Task: estimate the PET-OMat-S (machine-learned potential) result for ordered Si3.5Ge0.5C3 (Imm2, No. 44) (uniaxial strain ε = +1.6% along [001]).
Answer: mean atomic volume 11.7 Å³/atom

Q: What does PBE give for ZrVF6 (I4/mmm, No. 139)?
A: The formation energy per atom is -3.49 eV per atom.

Q: What does PBEsol give for wurtzite InAs?
A: The mean atomic volume is 28.1 Å³/atom.
As measured, InAs (F-43m) has a volume of 27.79 Å³/atom (diffraction).

Q: What does PET-OMAD-S (machine-learned potential) give for Hf2Zr2CN3 (Imm2, No. 44) (remark: without LO-TO splitting)?
A: The maximum zone-center phonon frequency (no LO-TO splitting) is 602 cm^-1.

Task: estimate the LDA result for Mg7CuO8 (P2/m).
Answer: total magnetic moment per atom 0.06 μB/atom

Q: What does PBEsol give for TeMoO6 (P4/mmm, No. 123) (at 1.5 GPa) (remark: doubtful: the average over energy may be far from the value at the Fermi level itself, and can even change the other way)?
A: The density of states N(E) averaged over approximately E_F ± 0.2 eV is 0.126 states/eV per atom.

Task: estimate the SevenNet-0 (machine-learned potential) result for ZrGeO4 (Cmmm) (remark: without LO-TO splitting).
Answer: maximum zone-center phonon frequency (no LO-TO splitting) 750 cm^-1
In experiments on ZrGeO4 (I41/a), the highest zone-centre phonon is 802 cm⁻¹ (powder, Raman spectroscopy).

Task: estimate the PBE result for AlCu (R-3m) (+1% biaxial strain in the (10-10) plane).
Answer: mean atomic volume 14.1 Å³/atom
In experiments on unstrained AlCu (C2/m), the volume is 14.03 Å³/atom (diffraction).

Q: What does r2SCAN give for Ta3VO10 (Amm2, No. 38) (ε_biax = +1.6% in the (001) plane) (remark: doubtful)?
A: The directionally averaged hole effective mass (harmonic mean) is 9.224 m₀.

Q: What does LDA give for Ga3PAs2 (P3m1, No. 156) (constrained to the Al3PAs2 lattice)?
A: The avg. NN distance r_NN is 2.400 angstrom and the mean distance d_avg of the 4 nearest atoms from the Ga site is 2.415 angstrom.

Q: What does PBE give for HfSiC2 (R3m, No. 160)?
A: The formation energy per atom is -0.05 eV per atom.

Q: What does PBE give for Mn6IrPd (P-6m2, No. 187) (uniaxial strain ε = -1.6% along [0001])?
A: The density of states N(E) averaged over approximately E_F ± 0.2 eV is 0.745 states/eV per atom, the ΔE vs. the undeformed cell is 4.247 meV atom⁻¹ and the stress along the uniaxial loading direction (positive for tension) is -7.452 GPa.

Task: estimate the PBE+SOC result for antifluorite Mg2Pb (at 1.5 GPa).
Answer: calculated E_g 0.00 eV

Task: estimate the PBEsol result for Sr2FeVO6 (P4/mmm, No. 123) (at 16 GPa).
Answer: volumetric strain -7.423 %

Q: What does PBE give for RuCo (P3m1, No. 156)?
A: The density of states N(E) averaged over approximately E_F ± 0.2 eV is 1.119 states/eV per atom, the electron spin polarization in an energy window around E_F is -7.83 %, the max. atomic spin moment m_s is 1.471 Bohr magnetons, the Drude ħω_p (rms average over x, y and z) is 5.840 eV, the ω_p (basal plane) is 6.275 eV and the intraband plasma frequency ω_p (E ∥ c) is 4.855 eV.

Task: estimate the PET-OMat-S (machine-learned potential) result for ordered Na0.5Li0.5AuTe (P-3m1, No. 164).
Answer: min. optical phonon freq. at Γ (imag. as negative) -70.28 cm^-1

Q: What does PBE give for β-Mn2V2O7 (C2/m, No. 12) (biaxially strained by +3% in the (100) plane, cell otherwise fixed) (remark: doubtful)?
A: The average electron effective mass is 1.42 m₀.

Task: estimate the rev-vdW-DF2 result for MoTe2 (Pa-3, No. 205) (at 1.5 GPa).
Answer: density of states N(E) averaged over approximately E_F ± 0.4 eV 0.704 states/eV per atom, electron spin polarization in an energy window around E_F -39.94 % and max. atomic spin moment m_s 1.707 Bohr magnetons

Task: estimate the PBEsol result for K2TeCl3Br3 (R3m, No. 160) (remark: doubtful).
Answer: average electron effective mass 0.43 m₀

Q: What does PBEsol give for Sc2Te3 (C2/c, No. 15) (ε_biax = +3% in the (001) plane)?
A: The mean atomic volume is 26.0 Å³/atom.
Measurements on unstrained Sc2Te3 (Fddd) find a volume of 29.41 Å³/atom (298 K, diffraction).

Task: estimate the MACE-MPA-0 (machine-learned potential) result for BaSrTiSnO6 (P42/mmc).
Answer: formation energy per atom -2.80 eV per atom

Q: What does PBE give for ordered CuCd0.5Zn0.5O2 (Cm, No. 8)?
A: The mean atomic volume is 13.0 Å³/atom.

Q: What does PBEsol give for Sc2InAl2N5 (I4/mmm) (+1% uniaxial strain along [001])?
A: The length of lattice vector a is 3.106 angstrom, the lattice constant c is 21.89 angstrom, the mass density is 5.169 g/cc, the avg. NN distance r_NN is 2.043 angstrom, the minimum first-shell coordination distance d_min of Al is 1.931 angstrom and the largest Al–ligand distance in the first coordination shell is 2.197 angstrom.

Task: estimate the PBE+D3(BJ) result for Bi2SbTe3 (P3m1, No. 156).
Answer: length of lattice vector a 4.379 angstrom, lattice constant c 23.66 angstrom, mass density 7.796 g/cc, avg. NN distance r_NN 3.075 angstrom, minimum first-shell coordination distance d_min of Bi 3.057 angstrom and largest Bi–ligand distance in the first coordination shell 3.469 angstrom